* MnCr2Se4 in P-1: HSE06 (remark: doubtful) volume 20.6 Å3/atom
* cinnabar (HgS) in P3$_2$21, no. 154: LDA volume 21.8 Å3/atom; vs measured: volume 23.55 Å³/atom (diffraction)
* Al$_6$P$_3$As$_2$Sb in Pmm2, no. 25: GFN1-xTB (tight binding) volume 22.0 Å3/atom
* Ag2ScInBr6 in R3: PBEsol volume 28.4 Å3/atom